tetragonal Tl2PdCl4 in P4/mmm, No. 123 | HSE06 | computed electronic band gap: 2.3 eV
tetragonal Pb2ZrTiO6 (lead zirconate titanate 50/50) in I4mm, No. 107, ε_biax = -0.75% in the (001) plane | PBEsol | V/N: 13 Å³/atom
cubic YN (yttrium mononitride) in Fm-3m, No. 225, lattice fixed to that of InN | PBE | mean nearest-neighbour distance: 2.350 Å | average distance from the Y site to its 6 nearest neighbors: 2.350 Å
rhombohedral TaC (tantalum monocarbide) in R-3m, No. 166 | SCAN | density of states within about 0.2 eV of the Fermi energy: 0.349 states/eV per atom | average vF: 2.983 10⁵ m/s
orthorhombic Er2Fe5Pb in Cmcm, No. 63 | PBE | a: 4.165 Å | lattice parameter b: 15.60 Å | unit cell dimension c: 8.764 Å
Ta2O5 in Pbam, +3.38% shear strain between [010] and [100] | HSE06@PBE | computed electronic band gap: 4.8 eV [expt.: unstrained Ta2O5 (Amm2): band gap = 4.0 eV (powder, diffuse reflectance)]
Cu2InGaO4 in P-3m1 | r2SCAN | computed minimum vertical band gap: 1.467 eV
Bi3FeAl2O9 in P4/mmm | PBE (remark: doubtful) | highest spin magnetic moment among all atomic sites: 2.164 μ_B
tetragonal Sr2Hf2O5Te in I422, No. 97, under an applied pressure of 2 GPa | r2SCAN | hole effective mass (harmonic mean over directions): 0.376 m₀
In6Sn in C2/m, +1.5% biaxial strain in the (001) plane, other dimensions held | PBEsol | computed electronic band gap: 0.0 eV
In2TeSe, 2D sheet, +2% in-plane uniaxial strain perpendicular to the shortest lattice vector | PW91 (remark: doubtful) | ionization potential: 5.4 eV
MgZn3S3Se in R3m, +0.5% uniaxial strain along [1-100] | PET-OMAD-S (machine-learned potential) | strain-induced change in total energy: 0.115 meV/atom | uniaxial stress σ (positive in tension): 0.368 GPa
monoclinic NbWSi4 in C2/m, No. 12, ε_biax = +1.5% in the (100) plane | PET-OMat-S (machine-learned potential) | strain-induced change in total energy: 8.795 meV/atom | mean biaxial stress (tension positive): 6.102 GPa
marcasite-type FeSe2 in Pnnm | HSEsol | computed minimum vertical band gap: 1.971 eV
beta′-ZnAg in Pm-3m, No. 221 | MACE-MPA-0 (machine-learned potential) | K0: 87 GPa
tetragonal CsNaPb2Br6 in P4/mmm, No. 123, under an applied pressure of 3 GPa | PBEsol+D3(BJ) | V/N: 35 Å³/atom